Relaxed structures from a DFT study of Bi on Te's site in TeO2 (P41212)

They can include metastable forms and reference structures, such as a clean host or a free molecule. Learned potentials proposed many of the starting structures, and made any amorphous part.

A periodic cell (1 Bi, 32 O and 15 Te atoms, net moment 1 μB), relaxed in HSE06 with forces of up to 0.15 eV/Å left:
48
Lattice="-9.6885 0 0 0 -9.6885 0 -4.8443 -4.8443 7.7035" pbc="T T T"
Bi -9.668 -9.668 0.009
Te -4.678 -9.526 0.017
Te -9.528 -4.677 0
Te -4.669 -4.668 0.01
O -8.067 -6.072 0.538
O -7.845 -1.243 0.463
O -3.052 -1.113 0.538
O -3.122 -5.944 0.567
O -4.175 -8.378 1.408
O -8.957 -3.596 1.414
O -4.162 -3.514 1.401
O -8.9 -8.491 1.625
Te -2.574 -7.095 1.937
Te -7.381 -2.279 1.92
Te -2.576 -2.267 1.944
Te -7.529 -7.167 1.958
O -10.94 -10.356 2.427
O -6.076 -10.367 2.444
O -10.892 -5.549 2.429
O -6.082 -5.569 2.459
O -8.526 -11.407 3.297
O -3.665 -11.422 3.373
O -8.488 -6.55 3.441
O -3.643 -6.55 3.378
Te -9.831 -9.851 3.854
Te -4.987 -9.831 3.862
Te -9.831 -4.985 3.863
Te -5.003 -4.988 3.871
O -11.397 -8.493 4.346
O -6.579 -8.513 4.349
O -11.399 -3.647 4.281
O -6.56 -3.685 4.426
O -10.408 -10.933 5.261
O -5.522 -10.924 5.277
O -10.393 -6.052 5.292
O -5.51 -6.1 5.293
Te -12.018 -12.372 5.761
Te -7.123 -12.224 5.799
Te -11.939 -7.421 5.782
Te -7.114 -7.423 5.777
O -13.342 -4.059 6.089
O -13.229 -9.017 6.31
O -8.363 -9.006 6.318
O -8.445 -4.111 6.305
O -10.926 -12.917 7.184
O -10.794 -7.967 7.158
O -5.963 -7.898 7.185
O -6.091 -12.69 7.259

A periodic cell (1 Bi, 32 O and 15 Te atoms, charge +2, net moment 1 μB), relaxed in DD-RSH-CAM with forces of up to 0.39 eV/Å left:
48
Lattice="-9.6885 0 0 0 -9.6885 0 -4.8443 -4.8443 7.7035" pbc="T T T"
Te -9.447 -4.698 0.003
O -7.779 -5.837 0.47
O -8.118 -1.289 0.512
O -3.086 -1.169 0.522
O -3.158 -5.927 0.567
O -8.685 -8.399 0.685
O -4.088 -8.409 1.383
O -9.04 -3.615 1.439
O -4.201 -3.536 1.381
Te -7.244 -6.878 1.907
Te -2.71 -2.354 1.911
Te -7.474 -2.288 1.903
Te -2.645 -7.031 1.965
O -10.864 -10.346 2.332
O -6.155 -10.419 2.438
O -11.12 -5.442 2.543
O -6.13 -5.407 2.525
O -8.644 -6.578 3.056
O -8.565 -11.41 3.3
O -3.704 -11.437 3.329
O -3.83 -6.552 3.31
Te -9.785 -9.839 3.745
Te -5.067 -9.912 3.846
Te -9.88 -5.048 3.85
Te -4.992 -4.931 3.941
O -11.4 -8.684 4.387
O -6.59 -8.55 4.367
O -6.573 -3.721 4.38
O -11.43 -3.823 4.659
O -10.256 -10.99 5.158
O -5.577 -11.004 5.25
O -10.276 -6.293 5.151
O -5.491 -6.006 5.365
Te -11.873 -7.493 5.73
Te -7.134 -12.32 5.78
Te -11.715 -12.093 5.787
Te -7.198 -7.556 5.784
O -8.381 -9.043 6.314
O -13.251 -8.938 6.308
O -8.462 -4.2 6.25
O -10.775 -8.007 7.131
O -13.282 -13.481 7.164
O -6.133 -12.969 7.165
O -10.681 -12.627 7.227
O -6.008 -7.927 7.169
Te -9.537 -14.298 7.693
Te -9.529 -9.531 7.701
Bi -5.321 -5.325 7.691

A periodic cell (1 Bi, 32 O and 15 Te atoms, charge +1), relaxed in DD-RSH-CAM with forces of up to 0.22 eV/Å left:
48
Lattice="-9.6885 0 0 0 -9.6885 0 -4.8443 -4.8443 7.7035" pbc="T T T"
O -7.831 -1.254 0.374
O -3.124 -6.003 0.517
O -3.197 -1.309 0.481
O -8.178 -6.24 0.75
O -4.093 -8.441 1.371
O -4.259 -3.689 1.359
O -8.852 -3.63 1.395
Te -2.605 -7.091 1.92
Te -2.769 -2.408 1.907
Te -7.405 -2.212 1.871
Te -7.426 -7.082 2.226
O -1.569 -10.462 2.424
O -9.112 -8.81 2.372
O -6.234 -10.288 2.483
O -10.954 -5.531 2.483
O -6.154 -5.629 2.562
O -8.686 -11.337 3.135
O -3.923 -11.552 3.252
O -3.722 -6.554 3.302
Te -9.956 -9.899 3.547
O -8.499 -6.462 3.581
Te -5.022 -9.905 3.824
Te -4.975 -4.94 3.845
Te -9.885 -4.929 3.858
O -11.115 -8.419 4.201
O -11.376 -3.534 4.331
O -6.451 -8.399 4.396
O -6.544 -3.696 4.359
O -5.592 -10.937 5.237
O -10.08 -10.62 5.191
O -10.498 -5.958 5.285
O -5.392 -5.924 5.38
Te -11.785 -7.485 5.7
Te -7.11 -12.304 5.768
Te -12.031 -12.389 5.85
Te -7.068 -7.479 5.874
O -13.196 -4.112 6.196
O -8.363 -4.2 6.312
O -12.994 -9.146 6.399
O -8.138 -9.021 6.398
O -10.572 -7.968 6.987
O -10.747 -12.815 7.111
O -6.006 -12.824 7.131
O -5.761 -7.869 7.138
Bi -4.902 -5.034 7.444
Te -9.466 -9.594 7.574
Te -9.523 -14.359 7.676
Te -14.247 -9.55 7.7

A periodic cell (1 Bi, 32 O and 15 Te atoms, charge -1), relaxed in DD-RSH-CAM with forces of up to 0.27 eV/Å left:
48
Lattice="-9.6885 0 0 0 -9.6885 0 -4.8443 -4.8443 7.7035" pbc="T T T"
Bi -9.649 -9.649 0.005
Te -9.487 -4.685 0.011
Te -4.654 -4.653 0.006
O -7.848 -1.238 0.508
O -8.052 -6.03 0.554
O -3.128 -5.932 0.575
O -3.066 -1.084 0.555
O -4.162 -8.356 1.367
O -8.944 -3.584 1.39
O -4.137 -3.495 1.357
O -8.975 -8.403 1.527
Te -7.558 -7.193 1.932
Te -2.604 -7.084 1.924
Te -7.391 -2.287 1.927
Te -2.587 -2.228 1.929
O -10.955 -10.385 2.477
O -6.118 -10.377 2.478
O -10.923 -5.567 2.453
O -6.109 -5.486 2.457
O -8.539 -11.426 3.269
O -3.711 -11.407 3.304
O -3.682 -6.55 3.322
O -8.521 -6.548 3.386
Te -5.036 -4.989 3.841
Te -9.825 -9.888 3.87
Te -5.012 -9.863 3.861
Te -9.854 -5.015 3.858
O -11.397 -3.696 4.327
O -6.564 -8.576 4.413
O -11.392 -8.539 4.39
O -6.585 -3.711 4.44
O -10.322 -10.971 5.245
O -5.525 -10.981 5.234
O -5.535 -6.127 5.226
O -10.402 -6.095 5.258
Te -12.04 -12.408 5.772
Te -7.135 -12.248 5.778
Te -11.929 -7.45 5.777
Te -7.073 -7.438 5.777
O -13.265 -4.122 6.175
O -13.219 -9.005 6.331
O -8.354 -8.974 6.349
O -8.444 -4.102 6.308
O -10.795 -7.982 7.139
O -10.889 -12.908 7.158
O -6.103 -12.708 7.208
O -5.941 -7.912 7.161
Te -9.531 -14.328 7.7

A periodic cell (1 Bi, 32 O and 15 Te atoms, net moment 1 μB), relaxed in DD-RSH-CAM with forces of up to 0.16 eV/Å left:
48
Lattice="-9.6885 0 0 0 -9.6885 0 -4.8443 -4.8443 7.7035" pbc="T T T"
Te -4.694 -9.484 0.012
O -7.832 -1.282 0.464
O -8.005 -5.977 0.575
O -3.126 -5.931 0.581
O -3.091 -1.079 0.556
O -4.179 -8.341 1.381
O -8.982 -3.563 1.403
O -4.143 -3.509 1.358
O -8.704 -8.445 1.524
Te -2.61 -7.078 1.933
Te -7.401 -2.283 1.93
Te -2.601 -2.219 1.928
Te -7.527 -7.035 1.989
O -10.971 -10.374 2.482
O -6.127 -10.388 2.465
O -6.106 -5.631 2.485
O -10.957 -5.547 2.479
O -8.548 -11.419 3.27
O -3.727 -11.416 3.311
O -3.693 -6.555 3.347
O -8.528 -6.52 3.419
Te -5.012 -9.878 3.845
Te -9.841 -9.89 3.877
Te -5.004 -5.03 3.9
Te -9.921 -4.941 3.886
O -11.421 -3.657 4.335
O -11.393 -8.54 4.393
O -6.565 -8.508 4.361
O -6.549 -3.759 4.457
O -5.551 -10.966 5.23
O -10.334 -10.979 5.258
O -10.421 -6.063 5.265
O -5.487 -6.123 5.297
Te -12.031 -12.351 5.794
Te -7.126 -12.273 5.786
Te -7.106 -7.456 5.779
Te -11.92 -7.446 5.781
O -13.275 -4.109 6.127
O -13.221 -8.987 6.344
O -8.322 -8.992 6.33
O -8.457 -4.101 6.316
O -10.755 -7.983 7.115
O -10.912 -12.874 7.188
O -6.086 -12.73 7.218
O -5.946 -7.927 7.157
Bi -14.427 -14.505 7.683
Te -14.373 -9.471 7.702
Te -9.488 -9.493 7.692

A periodic cell (32 O and 16 Te atoms), relaxed in DD-RSH-CAM with forces of up to 0.18 eV/Å left:
48
Lattice="-9.6885 0 0 0 -9.6885 0 -4.8443 -4.8443 7.7035" pbc="T T T"
O -7.968 -5.967 0.525
O -3.133 -5.968 0.528
O -7.978 -1.125 0.54
O -3.122 -1.125 0.53
O -8.988 -8.382 1.352
O -4.148 -8.392 1.355
O -8.991 -3.545 1.359
O -4.143 -3.539 1.359
Te -7.451 -7.099 1.89
Te -2.607 -7.097 1.894
Te -7.446 -2.252 1.906
Te -2.6 -2.256 1.898
O -10.959 -10.403 2.448
O -6.123 -10.404 2.443
O -10.97 -5.559 2.439
O -6.116 -5.554 2.44
O -8.525 -11.437 3.318
O -3.698 -11.426 3.291
O -8.544 -6.585 3.288
O -3.701 -6.589 3.293
Te -9.865 -9.897 3.843
Te -5.024 -9.895 3.836
Te -9.863 -5.054 3.828
Te -5.021 -5.05 3.836
O -11.42 -8.612 4.396
O -6.581 -8.605 4.382
O -11.427 -3.767 4.376
O -6.579 -3.756 4.379
O -10.368 -11.033 5.207
O -5.53 -11.02 5.207
O -10.37 -6.187 5.198
O -5.535 -6.184 5.202
Te -11.926 -12.32 5.744
Te -7.095 -12.314 5.745
Te -7.089 -7.47 5.748
Te -11.932 -7.469 5.754
O -13.257 -8.987 6.3
O -8.419 -8.99 6.298
O -13.262 -4.164 6.292
O -8.413 -4.154 6.292
O -10.84 -12.845 7.148
O -5.999 -12.841 7.141
O -5.994 -7.989 7.146
O -10.839 -7.981 7.156
Te -14.356 -14.363 7.69
Te -9.507 -14.365 7.688
Te -14.359 -9.516 7.691
Te -9.514 -9.511 7.692

A periodic cell (1 Bi, 32 O and 15 Te atoms, charge +3), relaxed in HSE06 with forces of up to 0.20 eV/Å left:
48
Lattice="-9.6885 0 0 0 -9.6885 0 -4.8443 -4.8443 7.7035" pbc="T T T"
O -3.03 -5.897 0.444
O -2.995 -1.16 0.498
O -7.932 -5.944 0.555
O -7.91 -1.083 0.627
O -1.128 -7.795 0.841
O -4.259 -3.531 1.301
O -3.85 -8.36 1.402
O -8.877 -3.482 1.361
O -9.62 -8.254 1.453
Te -7.213 -2.318 1.812
Te -2.595 -6.94 1.866
Te -2.634 -2.358 1.906
Te -7.408 -6.988 2.015
O -6.038 -10.334 2.344
O -10.813 -10.62 2.429
O -6.002 -5.685 2.449
O -10.915 -5.676 2.451
O -3.721 -11.447 3.316
O -3.572 -6.617 3.394
O -8.477 -6.464 3.442
O -8.186 -11.582 3.494
Te -9.935 -9.757 3.84
Te -4.957 -9.838 3.778
Te -9.906 -5 3.942
Te -4.983 -4.953 3.903
O -11.457 -8.481 4.131
O -6.536 -8.507 4.316
O -6.581 -3.772 4.288
O -11.512 -3.817 4.43
O -5.69 -11.004 5.107
Te -7.364 -12.041 5.215
O -10.291 -10.846 5.275
O -10.37 -6.183 5.301
O -5.431 -6.089 5.292
Te -12.005 -7.445 5.665
Te -7.117 -7.463 5.756
Te -12.111 -12.444 5.88
O -13.261 -9.044 6.182
O -8.386 -8.982 6.225
O -8.401 -4.127 6.207
O -13.512 -4.015 6.255
O -10.902 -8.027 7.072
O -10.881 -12.924 7.237
O -5.931 -7.906 7.167
Te -9.579 -9.515 7.586
Te -9.417 -14.327 7.667
Te -14.304 -9.476 7.69
Bi -4.947 -5.16 7.689

A periodic cell (1 Bi, 32 O and 15 Te atoms, charge +3), relaxed in DD-RSH-CAM with forces of up to 0.14 eV/Å left:
48
Lattice="-9.6885 0 0 0 -9.6885 0 -4.8443 -4.8443 7.7035" pbc="T T T"
O -3.047 -5.855 0.452
O -2.996 -1.135 0.516
O -7.936 -5.915 0.592
O -7.954 -1.045 0.712
O -1.2 -7.791 0.845
O -3.834 -8.335 1.349
O -8.849 -3.453 1.337
O -4.242 -3.496 1.263
O -9.695 -8.24 1.442
Te -2.618 -6.921 1.829
Te -7.216 -2.293 1.822
Te -2.658 -2.326 1.902
Te -7.422 -6.963 2.021
O -6.069 -10.331 2.37
O -10.866 -10.61 2.463
O -10.945 -5.711 2.46
O -6.021 -5.706 2.481
O -3.759 -11.435 3.275
O -3.578 -6.641 3.347
O -8.498 -6.457 3.414
O -8.148 -11.633 3.504
Te -4.975 -9.86 3.773
Te -9.979 -9.753 3.845
Te -9.941 -5.03 3.92
Te -4.988 -4.993 3.898
O -11.463 -8.501 4.17
O -6.51 -8.526 4.344
O -6.537 -3.804 4.32
O -11.507 -3.847 4.456
O -5.705 -11.029 5.066
Te -7.334 -12.08 5.197
O -10.292 -10.836 5.265
O -10.393 -6.21 5.253
O -5.411 -6.107 5.278
Te -11.99 -7.461 5.665
Te -7.085 -7.485 5.761
Te -12.081 -12.473 5.889
O -13.225 -9.029 6.222
O -8.366 -8.958 6.238
O -8.394 -4.149 6.207
O -13.451 -4.021 6.325
O -10.87 -8.015 7.036
O -5.904 -7.924 7.142
O -10.836 -12.931 7.202
Te -9.564 -9.473 7.57
Te -9.389 -14.32 7.659
Te -14.276 -9.45 7.7
Bi -4.929 -5.12 7.698
